First-principles data

At the DFT-PBEsol level, BaPtSn2Tl (Imm2) (remark: without LO-TO splitting) shows an ω_max(Γ) of 175 1/cm. According to DFT-PBEsol, N2SiZn (I-42d) (P = 1.5 GPa) (remark: without LO-TO splitting) has an ω_max(Γ) of 891 1/cm. At the DFT-HSE06 level, GeHf2N (P63/mmc) (ε_biax = +1.2% in the (0001) plane) (remark: without LO-TO splitting) shows an ω_max(Γ) of 527 1/cm. At the r²SCAN+rVV10 level, h-BN (strained +2.4% in shear between [11-20] and [0001]) (remark: doubtful: differences from other cells or methods may come from unequal k-meshes, smearings or other settings; without LO-TO splitting) shows an ω_max(Γ) of 1371 1/cm. In experiments on unstrained BN (hexagonal layered (h-BN), P63/mmc), the highest zone-centre phonon is 1365 cm⁻¹ (powder, Raman spectroscopy). At the DFT-r2SCAN level, HgNiRhSc (F-43m) (remark: without LO-TO splitting) shows an ω_max(Γ) of 213 1/cm. At the DFT-HSE06 level, NY2 (R-3m) (remark: without LO-TO splitting) shows an ω_max(Γ) of 387 1/cm. According to DFT-r2SCAN, CdMgS4Zn2 (R3m) (under uniaxial strain of -1.2% in the [11-20] direction) (remark: without LO-TO splitting) has an ω_max(Γ) of 385 1/cm. At the DFT-PBEsol level, As2GaTi6 (P-62m) (remark: without LO-TO splitting) shows an ω_max(Γ) of 343 1/cm. At the SG4 level, La3O4Br (P4/mmm) (remark: without LO-TO splitting) shows an ω_max(Γ) of 516 1/cm. According to DFT-r2SCAN, HfNNb2 (P4/nmm) (+3% biaxial (001) strain at constant perpendicular cell length) (remark: without LO-TO splitting) has an ω_max(Γ) of 524 1/cm. According to DFT-PBEsol, Ag2Br4InNa (P2/m) (at the lattice parameters of K2NaInBr4) (remark: without LO-TO splitting) has an ω_max(Γ) of 133 1/cm. At the DFT-PBEsol level, Ag2AlGaSe2Te2 (C2) (remark: without LO-TO splitting) shows an ω_max(Γ) of 331 1/cm. At the PET-OMAD-S+D3(BJ) (machine-learned potential) level, Ba3C8Sr (C2) (remark: without LO-TO splitting) shows an ω_max(Γ) of 1865 1/cm. At the DFT-PBEsol level, HfNb5 (Cmmm) (at the lattice parameters of TaNb5) (remark: without LO-TO splitting) shows an ω_max(Γ) of 193 1/cm. According to SevenNet-0 (machine-learned potential), CdF6Si (R-3) (+2% biaxial (10-10) strain at constant perpendicular cell length) (remark: without LO-TO splitting) has an ω_max(Γ) of 666 1/cm. According to DFT-PBEsol, GeLi2S2Se2Sr (Fmm2) (remark: without LO-TO splitting) has an ω_max(Γ) of 385 1/cm. According to DFT-r2SCAN, L12 PtNi3 (Pm-3m) (+1.5% biaxial strain in the (001) plane) (remark: without LO-TO splitting) has an ω_max(Γ) of 249 1/cm. At the DFT-HSE06 level, C2FHf3 (P-3m1) (at the lattice parameters of Hf3C2N) (remark: without LO-TO splitting) shows an ω_max(Γ) of 698 1/cm. At the DFT-PBEsol level, AlAs (P42/mnm) (remark: without LO-TO splitting) shows an ω_max(Γ) of 373 1/cm. Experimentally, AlAs (zinc blende, F-43m) has a highest zone-centre phonon of 363 cm⁻¹ (Raman). At the DFT-r2SCAN level, Eu2FeH6 (Fm-3m) (ε_biax = -1% in the (001) plane) (remark: without LO-TO splitting) shows an ω_max(Γ) of 1625 1/cm. According to DFT (LDA), rock salt MgSe (remark: without LO-TO splitting) has an ω_max(Γ) of 197 1/cm. At the PET-OMat-S (machine-learned potential) level, Cd3S3TeZn (P3m1) (+3% biaxial (0001) strain at constant perpendicular cell length) (remark: without LO-TO splitting) shows an ω_max(Γ) of 285 1/cm. According to PET-OMat-S (machine-learned potential), HfV2O4 (I41/amd) (remark: without LO-TO splitting) has an ω_max(Γ) of 642 1/cm. At the DFT-HSE06 level, FGdO (P4/nmm) (remark: without LO-TO splitting) shows an ω_max(Γ) of 535 1/cm.